Computed values

crystal	symmetry	system	method	volume [Å³ per atom]	expt.
MoSnS$_{2}$Te$_{2}$	Imm2, no. 44	-	LAK	31	-
Na3LiBr4	P-43m	-	r2SCAN meta-GGA	32	-
LiPd$_{2}$Cu	Fm$\bar{3}$m, no. 225	-	GGA-PBE	14	-
ordered Zn$_{0.5}$Cd$_{0.5}$S$_{0.5}$Se$_{0.5}$	Pm, no. 6	+2% uniaxial deformation along [010]	GGA-PBE	25	-
Ca3Cu2O4Cl2	I4/mmm	-1% biaxial strain in the (001) plane	MACE-MPA-0 (machine-learned potential)	15	-
Ba$_{3}$RhSbO$_{7}$	I4mm, no. 107	-	MACE-MPA-0 (machine-learned potential)	16	-
In	Im$\bar{3}$m, no. 229	-	MACE-MPA-0 (machine-learned potential)	27	In (I4/mmm): volume = 26.02 Å³/atom (diffraction)
NiAs$_{2}$	C2/c, no. 15	+2% uniaxial deformation along [001]	GGA-PBE	18	unstrained NiAs2 (Pnnm): volume = 16.29 Å³/atom (diffraction)
GaAl2P2As	Imm2	-	GGA-PBE	22	-
CaIn$_{2}$Si$_{2}$	P4mm, no. 99	+1.5% uniaxial deformation along [001]	GGA-PBEsol	27	-
CuAlTe$_{2}$	P3m1, no. 156	-	LAK	29	-
ZnTe	P6$_{3}$/mmc, no. 194	-	AM05	23	ZnTe (F-43m): volume = 28.22 Å³/atom (diffraction)
ScAuGe	P6$_{3}$mc, no. 186	-	PET-MAD-S 1.6 (machine-learned potential)	19	volume = 18.34 Å³/atom (diffraction)
wurtzite BeO	P63mc	+2% uniaxial strain along [11-20]	MACE-MPA-0 (machine-learned potential)	7	unstrained BeO (P63mc): volume = 6.90 Å³/atom (diffraction)
ordered Ga$_{0.5}$Al$_{0.5}$Sb	R3m, no. 160	-	PET-OMAD-S+D3(BJ) (machine-learned potential)	28	-
YZr$_{2}$Ni$_{3}$Al$_{3}$	Ima2, no. 46	-	GGA-PBE	17	-
WVC$_{2}$	Pmm2, no. 25	under biaxial strain of -0.75% in the (100) plane	r2SCAN meta-GGA	10	-
NaLaZr2O6	P4/mmm	at 6 GPa	SevenNet-0 (machine-learned potential)	14	-
ordered PbSnS$_{1.5}$Te$_{0.5}$	Pmmm, no. 47	-	PET-OMat-S (machine-learned potential)	28	-
FeCoB$_{2}$	Pmn2$_{1}$, no. 31	-	MACE-MPA-0 (machine-learned potential)	8	-
AgBiO$_{2}$	P6$_{3}$/mmc, no. 194	-	PET-OMat-S+D3(BJ) (machine-learned potential)	18	-
Sc$_{3}$InO$_{6}$	R3, no. 146	-3.6% uniaxial deformation along [0001]	MACE-MPA-0 (machine-learned potential)	12	-
Sc$_{2}$PbTiO$_{6}$	P4/mmm, no. 123	-	GGA-PBE	13	-
AlN	P6$_{3}$/mmc, no. 194	starting from the NiAs-type structure	GGA-PBE	9	AlN (P63mc): volume = 10.43 Å³/atom (diffraction)
ScSbTe$_{3}$	Immm, no. 71	-	GGA-PBE	31	-
ordered Ga$_{0.5}$Al$_{0.5}$P	R3m, no. 160	under biaxial strain of +1.2% in the (0001) plane	DFT-LDA	20	-
Cs$_{4}$Ni$_{6}$AuPb$_{2}$	R$\bar{3}$m, no. 166	-	GGA-PBE	28	-
ordered PtPdGe$_{0.5}$Si$_{1.5}$	Pm, no. 6	-	SevenNet-0 (machine-learned potential)	16	-
AgLiTa$_{2}$S$_{6}$	Cmmm, no. 65	-	r2SCAN meta-GGA	20	-
BeZnO$_{2}$	P3m1, no. 156	under biaxial strain of +1.5% in the (0001) plane	GGA-PBE	10	-
Fe$_{3}$GaN	Pm$\bar{3}$m, no. 221	-	GGA-PBE	11	-
c-BN	-	-	DFT-LDA	6	volume = 5.91 Å³/atom (diffraction)